First-principles data

DFT-PBEsol run on calcium dioxide [Cmcm], keeping the SrO₂ lattice finished: average nearest-neighbor distance = 1.813 Å, ⟨d_NN⟩ (Ca site, 8-fold coordination) = 2.522 Å
r2SCAN+rVV10+SOC run on La3O2S [P-3m1], on the lattice of La3N2S finished: near-Fermi-level density of states (DOS, window half-width ≈ 0.2 eV) = 0.429 states/eV per atom
rev-vdW-DF2 run on GaCdZr₄ [I422], -1% strain applied along the [110] axis finished: near-Fermi-level density of states (DOS, window half-width ≈ 0.2 eV) = 1.192 states/eV per atom
EAM (force field) run on Pt₂W [Cmcm] finished: mean atomic volume = 16.2 Å^3/atom
MS2 run on SnSi7 [R3], +1.5% biaxial strain in the (0001) plane finished: mean atomic volume = 19.8 Å^3/atom
DFT (r2SCAN) run on AlB2-type vanadium diboride [P6/mmm], +3% strain applied along the [0001] axis finished: lowest zone-centre optic mode frequency (negative when imaginary) = 458.4 1/cm
DFT-PBEsol run on In₂Au₄SbBi [Fmmm] (remark: doubtful) finished: near-Fermi-level density of states (DOS, window half-width ≈ 0.2 eV) = 0.460 states/eV per atom
DFT-PBEsol run on InScN₂ [P-4m2] finished: largest normal-mode wavenumber at the simulation cell's Brillouin-zone center = 622.5 1/cm, excess enthalpy over a mechanical mixture of F-43m InN and F-43m ScN = 6.144 meV per atom
PET-OMAD-S (machine-learned potential) run on dipotassium monoxide [P4₂/mnm] finished: C44 = 12.73 GPa, isotropic Poisson ratio (VRH) = 0.284
MS-B86bl run on Ga₂InBSb₄ [Pm], +3% isotropic strain within the (001) plane (remark: doubtful: the average over energy may be far from the value at the Fermi level itself, and can even change the other way) finished: near-Fermi-level density of states (DOS, window half-width ≈ 0.2 eV) = 0.069 states/eV per atom
PET-OMat-S+D3(BJ) (machine-learned potential) run on LuCuSSe [P3m1] finished: formation energy per atom = -1.32 eV atom⁻¹
DFT (r2SCAN) run on AlN [F-43m], +2% biaxial strain in the (001) plane finished: density = 3.213 g/cc, average nearest-neighbor distance = 1.903 Å, minimum first-shell distance around Al = 1.903 Å, longest Al bond length in the first coordination shell = 1.903 Å, (001) out-of-plane strain = -2.217 % [experiment: unstrained AlN (P63mc): density 3.23 g/cm³ (298 K)]
DFT (r2SCAN) run on In₂S₂Te [Cc] finished: ε_s = 11.8
PET-OMat-S (machine-learned potential) run on TaCu3 [P63/mmc] finished: modulus of rigidity (Hill average) = 32.35 GPa, Young's modulus (Voigt–Reuss–Hill average) = 90.91 GPa, C11 = 189.8 GPa, C12 = 171.6 GPa, C13 = 107.3 GPa, C33 = 289.7 GPa
PET-OMat-S (machine-learned potential) run on BeZn2S3 [Imm2] finished: mean atomic volume = 18.1 Å^3/atom
PBEsol+DMFT run on Al₃NiSc₃Si₂ [P-62m] finished: highest long-lived on-site d-electron moment in the paramagnetic (PM) phase = 0.050 μB, largest instantaneous d-shell magnetic moment = 0.985 μB, ratio of the quasiparticle effective mass to the band mass = 1.040
SCAN+rVV10 run on Ca₄Li₂PNSe₂ [I4/mmm] (remark: doubtful: the cell and its end members may not have kept one structure) finished: excess enthalpy over a mechanical mixture of P4/mmm LiCa₂NSe and P4/mmm LiCa₂PSe = -17.36 meV per atom
r2SCAN+D3(BJ) run on PtSn₂S₃Se₃ [P3m1], -2.4% strain applied along the [0001] axis finished: lowest zone-centre optic mode frequency (negative when imaginary) = 23.71 1/cm
HSE06+BSE run on ZnCd2C3N6 [C2/m], -1% biaxial strain in the (010) plane finished: refractive index n at 589 nm with electron-hole interaction = 2.185
DFT-PBEsol run on α-diplatinum silicide finished: phonon-induced electrical resistivity parallel to the basal plane at 300 K = 4.743 μΩ-cm, 300 K lattice-scattering resistivity along c = 3.371 μΩ-cm, electron-phonon interaction constant lambda = 0.261, mean free path l_e of conduction electrons at 300 K = 35.80 nm [experiment: Pt2Si (I4/mmm): resistivity 35.2 μΩ cm (film, 295 K, four-point probe)]
DFT (LDA) run on Sc2B [P-3m1] (remark: without LO-TO splitting) finished: highest phonon wavenumber at q = 0 (without LO–TO splitting) = 506 1/cm
DFT (LDA) run on Ca₃Sb₂S₄Te₂ [R-3m] (remark: doubtful: it includes the strain energy of another functional's geometry) finished: formation energy per atom = -1.34 eV atom⁻¹
DFT (r2SCAN) run on Co₅IrNb₂ [Amm2] finished: near-Fermi-level density of states (DOS, window half-width ≈ 0.2 eV) = 0.785 states/eV per atom
MS2 run on SnMg [P-6m2], keeping the InSn lattice (remark: doubtful) finished: mean carrier speed at the Fermi energy = 12.72 10⁵ m/s